Calculated properties

- AuInSTe [Cc]: HSE06 mean distance from the Au site to its 4 nearest neighbours 2.981 Å
- alpha-Ga2O3 [R-3c]: PBEsol bulk modulus 219 GPa [measured: bulk modulus = 220 GPa (powder, synchrotron X-ray diffraction in a diamond-anvil cell)]
- Pb2AlTaO6 [Fm-3m]: r2SCAN formation energy -2.43 eV per atom
- wurtzite AlSb: PBEsol (remark: without LO-TO splitting) highest zone-center phonon frequency 319 cm⁻¹ [measured: AlSb (F-43m): highest zone-centre phonon = 319 cm⁻¹ (infrared reststrahlen reflectivity)]
- SnPb4Se2Te3 [R3m]: BLYP theoretical smallest direct gap 0.420 eV
- GaN5Y4 [Immm, No. 71]: optB88-vdW (remark: doubtful: it includes the strain energy of another functional's geometry) formation energy -1.59 eV per atom
- Nb3PtRh2 [P4/mmm, No. 123]: HSE06 formation energy -0.62 eV per atom
- AsRhS [Pca21, No. 29]: DD-RSH-CAM+SOC theoretical band gap 1.70 eV [measured: AsRhS (phase not stated): band gap = 1.2 eV]
- CdGeO3 ilmenite [R-3]: PBEsol+D3(BJ) theoretical smallest direct gap 1.708 eV
- In3Sn [Pmmn, No. 59]: PET-OMAD-S (machine-learned potential) (remark: doubtful: it relaxed to a cell whose proportions differ from the given one's by over 8%) bulk modulus 43 GPa
- HgSiSr [P63/mmc, No. 194], +0.8% uniaxial strain along [0001]: SOGGA lowest optical phonon at the zone centre (negative if imaginary) 51.00 cm⁻¹
- MoTi5 [P-3m1, No. 164]: HSE06 theoretical band gap 0.00 eV
- Ge2VW3 [P4/mmm, No. 123]: rev-vdW-DF2 volume 15.2 Å³ per atom
- CrO2 [Pa-3, No. 205]: HISS (remark: doubtful) theoretical band gap 1.62 eV
- Ca3Ga2O6 [I4/mmm, No. 139], at 6 GPa: MACE-MPA-0 (machine-learned potential) volume 12.2 Å³ per atom
- Al3BNP3 [Pmm2, No. 25]: BEEF-vdW formation energy -0.41 eV per atom
- Rh7Al [Fm-3m]: GFN1-xTB (tight binding) bulk modulus 185 GPa
- PdPtZnZr [Imm2, No. 44], on the lattice of ZrPtNiZn: optB88-vdW theoretical band gap 0.00 eV
- C4MoTi4W [Pm, No. 6], +1.5% biaxial strain in the (001) plane: mBEEF theoretical band gap 0.00 eV
- Cd3In2GaAs3S3 [Cm]: r2SCAN density 5.110 g/cm³, mean distance to the nearest neighbour 2.490 Å, lattice constant a 7.245 Å, lattice constant b 12.56 Å, lattice constant c 7.253 Å, β of the conventional cell 109.4 °
- Au2GeS3 [Cc, No. 9]: evGW@r2SCAN theoretical band gap 0.92 eV
- Ge2NbSc2Ta [P-4m2, No. 115]: r2SCAN formation energy -0.70 eV per atom
- Sb3Sc4Se [Pm-3m, No. 221]: r2SCAN volume 24.3 Å³ per atom
- Cd2MgS6Zn3 [P1, No. 1]: r2SCAN mean distance from Mg to its 4 nearest neighbours 2.434 Å
- AlBInSb3 [P3m1, No. 156]: PBEsol volume 26.9 Å³ per atom
- LiAgIn2Se4 [I-4]: HSE06 highest zone-centre vibration of the computed cell 314.3 cm⁻¹
- SrAl2Te4 [I422], -0.75% biaxial strain in the (001) plane: r2SCAN-L theoretical band gap 1.74 eV
- Ga2AlTe3 [C2/m]: LDA (remark: doubtful: it includes the strain energy of another functional's geometry) formation energy -0.32 eV per atom
- Hg5S2Se3 [R3m]: HSE06 theoretical band gap 0.00 eV
- GeP [R-3m, No. 166]: HSE06+D3(BJ) density of states within about 0.2 eV of the Fermi level 0.022 states/eV per atom
- CaCoH6Li [F-43m, No. 216], -1% biaxial strain in the (110) plane: LDA theoretical smallest direct gap 1.829 eV
- Pb2Y [Cmcm, No. 63], -1.5% biaxial strain in the (100) plane: r2SCAN density of states within about 0.2 eV of the Fermi level 0.476 states/eV per atom